1. Se (P3_121, #152): SCAN calculated smallest direct gap 0.755 eV [measured: smallest direct gap 1.95 eV (at an unstated temperature)]
2. o-HfO2 (Pca2_1, #29): DFT-LDA calculated smallest direct gap 4.499 eV [measured: HfO2 (phase not stated): smallest direct gap 5.9 eV]